Measurements on ILi (Fm-3m) find an optical gap of 5.94 eV (lowest exciton peak).
Q: What does HSE06+D3(BJ) give for ILi (#194)?
A: The calculated electronic band gap is 5.46 eV.

Task: estimate the PBEsol result for Ag₄Sc₅Zn (#123) (-1.5% [110] uniaxial strain).
Answer: calculated electronic band gap 0.00 eV

Q: What does LAK give for Cd₃Mg (#59)?
A: The electronic density of states near the Fermi level (within about 0.2 eV) is 0.244 states/eV per atom.

Q: What does r2SCAN give for La₂O₉SiTi₂ (#12)?
A: The formation energy is -3.58 eV/atom.

Q: What does LDA give for MgN₂Si (#187)?
A: The volume per atom is 12.5 Å³ per atom.

Q: What does rVV10 give for H₁₂N₃OPSi₆ (#160) (remark: doubtful)?
A: The direction-averaged hole mass mh (harmonic mean) is 7.341 mₑ.

Q: What does MACE-MPA-0 (machine-learned potential) give for Co₄Ga₃Mg (#123)?
A: The formation energy is -0.23 eV/atom.

Q: What does PBEsol+SOC give for Cl₆K₂NaSm (#225)?
A: The total magnetic moment per atom is 0.50 μB/atom.

Q: What does r2SCAN give for Al₃B₂GaN₆ (#156) (at 10 gigapascals)?
A: The length of lattice vector a is 2.916 angstrom, the c-axis length is 14.29 angstrom, the density is 4.045 g/cm^3, the ⟨dNN⟩ is 1.705 angstrom, the smallest first-neighbour distance of nitrogen is 1.502 angstrom and the longest N bond length in the first coordination shell is 1.920 angstrom.

Q: What does MS0 give for Ba₃CuFe₂O₈ (#47)?
A: The electronic density of states near the Fermi level (within about 0.4 eV) is 0.170 states/eV per atom, the DOS spin polarization near EF is 10.32 % and the largest on-site spin moment is 3.506 μ_B.

Task: estimate the vdW-DF3-opt1 result for Al₃B₅N₅P₃ (#156) (remark: doubtful: it includes the strain energy of another functional's geometry).
Answer: formation energy -0.33 eV/atom

Task: estimate the CHGNet 0.3.0 (machine-learned potential) result for FeNi₂ (#10) (+5.4% shear deformation between [010] and [001]).
Answer: strain energy 3.345 meV/atom and shear stress τ 1.892 GPa